Within DFT-PBEsol, Zn₄MgS₄Se (R3m) (biaxially strained by +1.2% in the (0001) plane) is found to have a lattice constant a of 3.911 Å, a lattice constant c of 47.14 Å, a density of 3.933 g/cm³, a mean distance to the nearest neighbour of 2.351 Å, a shortest distance from S to its first shell of neighbours of 2.316 Å and a longest distance from S to its first shell of neighbours of 2.454 Å.
ZnHgS₂ (P6₃mc) (at a pressure of 1.5 GPa) was studied in DFT-r2SCAN, where its lattice constant a equals 3.941 Å, its lattice constant c equals 26.37 Å, its density equals 6.184 g/cm³, its mean distance to the nearest neighbour equals 2.371 Å, its shortest distance from S to its first shell of neighbours equals 2.298 Å and its longest distance from S to its first shell of neighbours equals 2.526 Å.
Within DFT-PBE, Sn₂ZnCdO₆ (R3) (biaxially strained by -0.5% in the (0001) plane) is found to have a lattice constant a of 5.451 Å, a lattice constant c of 14.77 Å, a density of 6.700 g/cm³, a mean distance to the nearest neighbour of 2.084 Å, a shortest distance from Cd to its first shell of neighbours of 2.228 Å and a longest distance from Cd to its first shell of neighbours of 2.495 Å.
Ti3VSi4 (Pm) (at 15 GPa) was studied in DFT-PBEsol, where its lattice constant a equals 4.804 Å, its lattice constant b equals 3.534 Å, its lattice constant c equals 6.131 Å, its density equals 4.896 g/cm³, its mean distance to the nearest neighbour equals 2.390 Å and its shortest distance from Ti to its first shell of neighbours equals 2.440 Å.
SrCaHf2O6 (I-42m) (-3.6% biaxial strain in the (001) plane) was studied in DFT-r2SCAN, where its lattice constant a equals 5.469 Å, its lattice constant c equals 8.413 Å, its density equals 7.663 g/cm³, its mean distance to the nearest neighbour equals 2.135 Å, its shortest distance from Hf to its first shell of neighbours equals 2.023 Å and its longest distance from Hf to its first shell of neighbours equals 2.103 Å.
Ge3SiC2 (P3m1) was studied in rVV10, where its lattice constant a equals 3.146 Å, its lattice constant c equals 11.26 Å, its density equals 4.644 g/cm³, its mean distance to the nearest neighbour equals 2.046 Å, its shortest distance from Ge to its first shell of neighbours equals 1.946 Å and its longest distance from Ge to its first shell of neighbours equals 2.530 Å.
Within PBE+U, GdFeCo3C (P6/mmm) is found to have a lattice constant a of 5.075 Å and a lattice constant c of 6.645 Å.
Within DFT-PBE, PtCoGeSi (Pmm2) (remark: doubtful) is found to have a lattice constant a of 3.292 Å and a lattice constant b of 3.380 Å.
AlIn₃ (P6̄m2) was studied in DFT-PBE, where its lattice constant a equals 3.279 Å, its lattice constant c equals 10.62 Å, its density equals 6.237 g/cm³ and its mean distance to the nearest neighbour equals 3.139 Å.
Within DFT-PBEsol, CrNb₂Hf₂N₅ (R3m) (biaxially strained by -1.5% in the (0001) plane) is found to have a lattice constant a of 3.064 Å, a lattice constant c of 37.82 Å, a density of 10.77 g/cm³, a mean distance to the nearest neighbour of 2.155 Å, a shortest distance from Hf to its first shell of neighbours of 2.182 Å and a longest distance from Hf to its first shell of neighbours of 2.193 Å.
Al₅GaAs₆ (Pmm2) (biaxially strained by +3% in the (001) plane) was studied in DFT-PBE, where its lattice constant a equals 4.179 Å, its lattice constant b equals 12.54 Å, its lattice constant c equals 5.564 Å, its density equals 3.725 g/cm³, its mean distance to the nearest neighbour equals 2.509 Å and its shortest distance from As to its first shell of neighbours equals 2.505 Å.
Within DFT-PBE, AlGa₃P₄ (R3m) (biaxially strained by +1.2% in the (0001) plane) is found to have a lattice constant a of 3.940 Å, a lattice constant c of 75.86 Å, a density of 3.518 g/cm³, a mean distance to the nearest neighbour of 2.385 Å, a shortest distance from Ga to its first shell of neighbours of 2.384 Å and a longest distance from Ga to its first shell of neighbours of 2.405 Å.
Within rev-vdW-DF2, MgPb3O4 (I4mm) (+0.75% biaxial strain in the (001) plane) is found to have a lattice constant a of 5.736 Å, a lattice constant c of 9.482 Å, a density of 7.558 g/cm³, a mean distance to the nearest neighbour of 2.143 Å, a shortest distance from Pb to its first shell of neighbours of 2.348 Å and a longest distance from Pb to its first shell of neighbours of 2.356 Å.
NiCo₃Si₈ (Cmmm) was studied in DFT-PBE, where its lattice constant a equals 7.584 Å, its lattice constant b equals 10.75 Å, its lattice constant c equals 3.796 Å, its density equals 4.939 g/cm³, its mean distance to the nearest neighbour equals 2.313 Å and its shortest distance from Co to its first shell of neighbours equals 2.307 Å.
Measurements on Co2Hf (Fd-3m) find a = 6.896 Å (C15, 298 K). Within DFT-PBEsol, Co₂Hf (Fd3̄m) is found to have a lattice constant a of 6.770 Å, a density of 12.69 g/cm³ and a mean distance to the nearest neighbour of 2.531 Å.
Within DFT-PBEsol, WMoO6 (P4cc) is found to have a lattice constant a of 5.212 Å, a lattice constant c of 7.933 Å, a density of 5.790 g/cm³, a mean distance to the nearest neighbour of 1.817 Å, a shortest distance from W to its first shell of neighbours of 1.767 Å and a longest distance from W to its first shell of neighbours of 1.902 Å.
Sc4CdPb (P-6m2) (+3% uniaxial strain along [1-100]) was studied in DFT-PBEsol, where its lattice constant a equals 5.102 Å, its lattice constant c equals 6.177 Å, its density equals 6.104 g/cm³, its mean distance to the nearest neighbour equals 2.954 Å, its shortest distance from Pb to its first shell of neighbours equals 2.897 Å and its longest distance from Pb to its first shell of neighbours equals 3.404 Å.
Within DFT-PBEsol, SrPbSiGeO6 (Pmmm) (+3% biaxial strain in the (001) plane) is found to have a lattice constant a of 3.879 Å, a lattice constant b of 5.448 Å, a lattice constant c of 5.232 Å, a density of 7.382 g/cm³, a mean distance to the nearest neighbour of 2.020 Å and a shortest distance from O to its first shell of neighbours of 1.829 Å.
CoIr₂Ru₃ (P3̄m1) (ε_[0001] = +0.75%, uniaxial) was studied in DFT-PBEsol, where its lattice constant a equals 2.657 Å, its lattice constant c equals 13.00 Å, its density equals 15.60 g/cm³, its mean distance to the nearest neighbour equals 2.613 Å, its shortest distance from Co to its first shell of neighbours equals 2.569 Å and its longest distance from Co to its first shell of neighbours equals 2.657 Å.
Within DFT-PBE, Al₃Sc₂BN₆ (P3m1) is found to have a lattice constant a of 3.192 Å, a lattice constant c of 15.28 Å, a density of 3.273 g/cm³ and a mean distance to the nearest neighbour of 1.848 Å.
SnGe (I4̄m2) was studied in DFT-PBE, where its lattice constant a equals 5.532 Å, its lattice constant c equals 3.094 Å, its density equals 6.712 g/cm³, its mean distance to the nearest neighbour equals 2.872 Å and its shortest distance from Sn to another atom equals 2.872 Å.
Measurements on SnAu5 (R32) find a = 5.092, c = 14.333 Å (diffraction) and a density of 16300 kg/m³ (ζ'). zeta′-SnAu₅ was studied in DFT-PBE, where its lattice constant a equals 5.175 Å, its lattice constant c equals 14.65 Å, its density equals 16.17 g/cm³ and its mean distance to the nearest neighbour equals 2.947 Å.
In₂NP (P3m1) (ε_[11̄00] = -0.8%, uniaxial) was studied in DFT-PBEsol, where its lattice constant a equals 3.799 Å, its lattice constant c equals 6.387 Å, its density equals 5.679 g/cm³, its mean distance to the nearest neighbour equals 2.263 Å, its shortest distance from P to its first shell of neighbours equals 2.456 Å and its longest distance from P to its first shell of neighbours equals 2.550 Å.
Within DFT (LDA), MgZn2O3 (Cm) (-0.8% biaxial strain in the (001) plane) is found to have a lattice constant a of 16.55 Å, a lattice constant b of 3.196 Å, a lattice constant c of 5.160 Å, a density of 4.942 g/cm³, a mean distance to the nearest neighbour of 1.943 Å and a shortest distance from O to its first shell of neighbours of 1.932 Å.
Bi₄Co₃Tm₃ (I4̄3d) was studied in DFT-PBE, where its lattice constant a equals 9.659 Å.
Within DFT-PBEsol, Ti₂Li₄SiGeO₁₀ (P4̄m2) is found to have a lattice constant a of 6.505 Å, a lattice constant c of 4.403 Å, a density of 3.425 g/cm³ and a mean distance to the nearest neighbour of 1.772 Å.
Fe2CoNi (Pmmm) was studied in DFT-PBEsol, where its lattice constant a equals 2.486 Å, its lattice constant b equals 3.496 Å, its lattice constant c equals 5.008 Å, its density equals 8.748 g/cm³, its mean distance to the nearest neighbour equals 2.482 Å and its shortest distance from Co to its first shell of neighbours equals 2.481 Å.
Experimentally, CrN (Fm-3m) has a = 4.149 Å (face centred cubic) and a density of 6.14 g/cm³ (cubic, theoretical density). Within DFT-PBE, rock-salt CrN (Fm-3m) (remark: not the ground state) is found to have a lattice constant a of 4.150 Å, a density of 6.133 g/cm³ and a mean distance to the nearest neighbour of 2.075 Å.
Within DFT-PBE, Cu₂MgSiO₄ (P3̄m1) (at a pressure of 6 GPa) is found to have a lattice constant a of 2.900 Å, a lattice constant c of 11.58 Å, a density of 4.796 g/cm³, a mean distance to the nearest neighbour of 1.841 Å, a shortest distance from Mg to its first shell of neighbours of 2.009 Å and a longest distance from Mg to its first shell of neighbours of 2.009 Å.
In experiments on VCu3Te4 (P-43m), a = 5.859 Å (powder). sulvanite-type VCu₃Te₄ was studied in DFT-PBEsol, where its lattice constant a equals 5.801 Å, its density equals 6.396 g/cm³ and its mean distance to the nearest neighbour equals 2.535 Å.
A nanosheet of MoWS₄ (uniaxial strain εxx = -0.75%, x ∥ shortest lattice vector) was studied in DFT-PBE, where its lattice constant a equals 3.162 Å, its lattice constant b equals 5.528 Å, its mean distance to the nearest neighbour equals 2.412 Å, its height between the outermost atoms equals 3.139 Å, its shortest distance from Mo to its first shell of neighbours equals 2.410 Å and its longest distance from Mo to its first shell of neighbours equals 2.423 Å.
As measured, CuMg2 (Fddd) has a = 5.284, b = 9.07, c = 18.25 Å (diffraction, on the paper's own axes). CuMg₂ (Fddd) was studied in DFT-r2SCAN, where its lattice constant a equals 5.203 Å, its lattice constant b equals 8.949 Å, its lattice constant c equals 18.21 Å, its density equals 3.514 g/cm³, its mean distance to the nearest neighbour equals 2.659 Å and its shortest distance from Mg to its first shell of neighbours equals 2.687 Å.